First-principles data

DFT-PBEsol predicts that CdO₆Sb₂ (No. 162) (remark: doubtful) has a hole mass (harmonic mean over directions) of 3.545 m_e.
DFT (r2SCAN) predicts that SrGa4 (I4/mmm) has a volume of 20.9 Å³ per atom. In experiments on SrGa4 (I4/mmm), the volume is 21.19 Å³/atom (diffraction).